Calculated properties

According to DFT (PBEsol), Mg2SSe (space group P3m1) has a bulk modulus of 53 GPa.
At the DFT (PBEsol) level, Fe7Mo (space group P-6m2) (at 4 GPa) shows a density of states within about 0.2 eV of the Fermi energy of 1.150 states/eV per atom.
At the revPBE level, Co3ZnN (space group Pm-3m) shows a magnetic moment of 0.62 Bohr magnetons per atom.
At the DFT (PBEsol) level, CrFeB8 (space group C2/m) shows a formation enthalpy of -0.28 eV/atom.
According to DFT (PBEsol), In3GaP4 (space group P-43m) ((001) in-plane biaxial strain of -1%) has a calculated minimum direct energy gap of 0.789 eV. Measurements on In0.75Ga0.25P (P63mc) find a band gap of 1.6 eV (nanostructure, 10 K, photoluminescence assigned to band-to-band emission).
According to DFT (PBE), K2PdC2 (space group P-3m1) has a V/N of 24.4 A^3/atom.
At the DFT (PBE) level, a sheet of Sn2SSe (remark: doubtful) shows an ionization energy of 4.63 eV.
According to DFT (PBEsol), ScHfMo2Ga2 (space group Amm2) (-3% uniaxial deformation along [010]) has an E_strain of 8.854 meV/atom and a uniaxial stress (tension positive) of -5.527 GPa.
According to DFT (PBEsol), PbFCl-type LaOCl has a polycrystalline shear modulus in the Voigt-Reuss-Hill approximation of 38.86 GPa, a Young's modulus (Voigt–Reuss–Hill average) of 100.5 GPa, a C11 of 145.4 GPa, a C12 of 52.29 GPa and a C13 of 58.19 GPa.
According to PW91, TaReTe4 (space group P-6m2) has a density of states within about 0.2 eV of the Fermi energy of 0.798 states/eV per atom.
According to PBE+D4, AgZn3 (space group P-6m2) ((0001) in-plane biaxial strain of +1.2%) has an average in-plane stress (tensile positive) of 1.808 GPa.
According to r2SCAN meta-GGA, YScAl2N4 (space group P4/mmm) has a calculated band-gap energy of 0.89 eV.